Computed values

- YNiAl5 (space group P4/mmm): r2SCAN lattice constant a 4.201 Å, lattice constant c 6.806 Å, density 3.905 g/cm³, mean distance to the nearest neighbour 2.615 Å
- MnP-type NiSi (space group Pnma), -3% uniaxial strain along [001]: r2SCAN lattice constant a 5.120 Å, lattice constant b 3.406 Å, lattice constant c 5.392 Å, density 6.130 g/cm³, mean distance to the nearest neighbour 2.260 Å, shortest distance from Ni to its first shell of neighbours 2.260 Å [measured: NiSi (Pnma): a = 5.175, b = 3.332, c = 5.609 Å (diffraction, on the paper's own axes); unstrained NiSi (B31 (MnP type), Pnma): density 5.86 g/cm³]
- D022 NbNi3, under uniaxial strain of +2% in the [001] direction: r2SCAN lattice constant a 3.583 Å, lattice constant c 7.563 Å, density 9.200 g/cm³, mean distance to the nearest neighbour 2.534 Å, shortest distance from Ni to its first shell of neighbours 2.534 Å, longest distance from Ni to its first shell of neighbours 2.605 Å [measured: unstrained NbNi3 (D022, I4/mmm): a = 3.62, c = 7.41 Å]
- GaAlB2N4 (space group R3m): r2SCAN lattice constant a 2.867 Å, lattice constant c 28.30 Å, density 4.310 g/cm³, mean distance to the nearest neighbour 1.663 Å, shortest distance from N to its first shell of neighbours 1.513 Å, longest distance from N to its first shell of neighbours 1.933 Å